Computed values

| formula | space group | theory | bulk modulus [GPa] | experiment |
|---|---|---|---|---|
| Ba4AsSe2Br | P2/m | PET-MAD-S 1.6+D3(BJ) (machine-learned potential) | 36 | - |
| TaPd | P4/nmm, no. 129 | GGA-PBEsol | 228 | - |
| CdHgZn4Te6 | P3m1, no. 156 | Stillinger-Weber (force field) | 49 | - |
| rock-salt YSb | - | PET-OMAD-S (machine-learned potential) | 68 | bulk modulus 58 GPa (synchrotron powder X-ray diffraction under pressure) |
| V2Pd | Fd-3m, no. 227 | MEAM (force field) | 187 | - |
| antifluorite Na2Se | Fm-3m, no. 225 | GGA-PBEsol | 25 | - |
| In5PAs3Sb | R3m, no. 160 | GGA-PBEsol | 54 | - |
| ScPtPd2 | P4/mmm | GGA-PBEsol | 187 | - |
| Pd2RhAl3 | P-3m1, no. 164 | r²SCAN | 185 | - |
| MgLaNi2P2 | P-3m1, no. 164 | HSE | 124 | - |
| Pb2Ga2O5 | Ima2 | GGA-PBEsol | 120 | - |
| ZrRuNiAl | F-43m, no. 216 | GGA-PBEsol | 185 | - |